Simulation summary

formula, space group, system, experiment, functional, remark, result
R-Nb2O5, C2/m, "+1.5% uniaxial strain along [010], other dimensions held", -, PBEsol, -, mean NN distance 1.868 Å; shortest Nb nearest-neighbour distance 1.788 Å; largest Nb–ligand distance in the first coordination shell 2.184 Å
Mo3TaS8, No. 187, "under uniaxial strain of +4.5% in the [0001] direction, other dimensions fixed", -, GFN1-xTB (tight binding), doubtful: it relaxed to a cell whose proportions differ from the given one's by over 8%, theoretical band-gap energy 0.00 eV
Al2ScBiO6, No. 121, at a pressure of 16 GPa, -, PBEsol, -, electron band mass 0.29 m_0
Ni3Pt2Fe3, No. 47, +3% [100]/[010] shear strain, -, EAM (force field), -, E(ε) − E(0) 2.852 meV atom⁻¹; shearing stress 2.618 GPa
w-AlN, -, -, "shear modulus 130 GPa, Young's modulus 300 GPa (ceramic, 95% purity, zero open porosity), C11 411 GPa (wurtzite, single crystal, Brillouin scattering), C12 148.5 GPa (single crystal, ultrasonic pulse-echo), C13 98.9 GPa (single crystal, 300 K)", PBE, -, G_VRH 120.4 GPa; Hill-averaged Young's modulus 299.1 GPa; C11 372.8 GPa; C12 127.7 GPa; C13 97.04 GPa
GeSi5, P3m1, at 1 GPa, -, PET-MAD-S 1.6 (machine-learned potential), -, volume 20.3 Å3/atom
Co4TbP2, No. 136, -, -, PBE, -, formation energy per atom -0.75 eV atom⁻¹
W2Se3S, -, 2D sheet, -, r2SCAN, -, electron band mass 0.33 m_0
PdRb2C2, No. 164, +1.5% (0001) biaxial strain, "PdRb2C2 (P-3m1): optical gap 2.77 eV (at the absorption edge's inflection point, at an unstated temperature, by diffuse reflectance, on a powder)", GW (G₀W₀@LDA), -, theoretical band-gap energy 2.34 eV
Zn6GaAl3O12, Cm, -, -, AM05, doubtful: it includes the strain energy of another functional's geometry, formation energy per atom -2.06 eV atom⁻¹
Al2Ga4P3Sb3, No. 115, "under uniaxial strain of +2.4% in the [110] direction, other dimensions fixed", -, PBE, -, "E(ε) − E(0) 3.964 meV atom⁻¹; uniaxial stress (+ tensile, − compressive) 2.196 GPa"
NiCoGe2, No. 26, -, -, PBE, -, N(E) within ~0.2 eV of EF 0.374 states/eV per atom
VIrSr2O6, No. 87, -, -, r2SCAN, -, volume 11.8 Å3/atom
CoAl2, P-3m1, -, -, MACE-MPA-0 (machine-learned potential), -, C44 43.62 GPa; Poisson's ratio from the Hill-averaged bulk and shear moduli 0.313; polycrystalline P-wave velocity 6.170 km/s; polycrystalline shear wave velocity 3.222 km/s; Debye temperature from elastic wave velocities 450.4 K
TiV, P-6m2, -, -, PBEsol, -, lattice parameter along the a axis 2.754 Å; lattice parameter c 4.550 Å; calculated density 5.488 g/cc; mean NN distance 2.754 Å
FeSi-type OsSi, No. 198, -, -, LDA, without LO-TO splitting, highest Γ-point phonon frequency 481 cm⁻¹
SnCdMgGeO6, No. 146, -, -, RPBE, -, theoretical band-gap energy 1.68 eV
GaCoLiF6, No. 150, -, -, r2SCAN, -, highest spin moment of any atom 2.780 Bohr magnetons
TiSnPb2O6, No. 25, -, -, PW91, -, formation energy per atom -1.92 eV atom⁻¹
PtK2C2, No. 164, -, "highest zone-centre phonon 1840 cm⁻¹ (powder, Raman)", r2SCAN, without LO-TO splitting, highest Γ-point phonon frequency 1831 cm⁻¹
RuZrPBr, No. 25, -, -, PET-OMAD-S (machine-learned potential), -, min. optical phonon freq. at Γ (imag. as negative) -50.33 cm⁻¹
Ba2PCl, No. 166, -1.5% (10-10) biaxial strain, -, PBE, -, "theoretical direct gap Eg,dir 1.012 eV"
γ-InSe, No. 160, -, "a = 4, c = 24.946 Å (γ-3R, single crystal), density 5.59 g/cm³ (rhombohedral)", PBE+D3(BJ), -, lattice parameter along the a axis 4.039 Å; lattice parameter c 24.90 Å; calculated density 5.487 g/cc; mean NN distance 2.662 Å; minimum In–neighbor distance d_min 2.662 Å
AgAu3Cu2Sn2, Pm, -, -, PBE, -, shortest Ag nearest-neighbour distance 2.725 Å; largest Ag–ligand distance in the first coordination shell 3.078 Å
RuSnSr2O6, No. 87, -, -, PBEsol, -, volume 12.7 Å3/atom
Ba3SrMn4F16, Cm, -, -, PBE+U, -, highest spin moment of any atom 4.670 Bohr magnetons
rock-salt HfC, No. 225, uniaxially strained by -1% along [001], -, MACE-MPA-0 (machine-learned potential), -, "E(ε) − E(0) 2.075 meV atom⁻¹; uniaxial stress (+ tensile, − compressive) -5.371 GPa"
NiCoSi2, No. 123, -2.4% (100) biaxial strain, -, PBEsol, -, volume 10.6 Å3/atom
Re3B, No. 63, -0.5% (001) biaxial strain, -, r2SCAN, -, largest B–ligand distance in the first coordination shell 2.237 Å; (001) out-of-plane strain 0.542 %
MoAs, P63/mmc, -, -, r2SCAN, -, calculated density 8.755 g/cc; mean NN distance 2.555 Å; lattice parameter along the a axis 3.346 Å; lattice parameter c 6.686 Å; mean As-site bond distance (CN = 6) 2.555 Å
Bi2In2Pd3Co3, No. 25, "+2% biaxial strain in (010), no Poisson relaxation", -, PET-OMat-S (machine-learned potential), -, "E(ε) − E(0) 10.18 meV atom⁻¹; average in-plane normal stress (+ tensile, − compressive) 4.112 GPa"
HfCl4, No. 13, uniaxially strained by +2% along [100], -, HSE06@PBE, -, theoretical band-gap energy 5.43 eV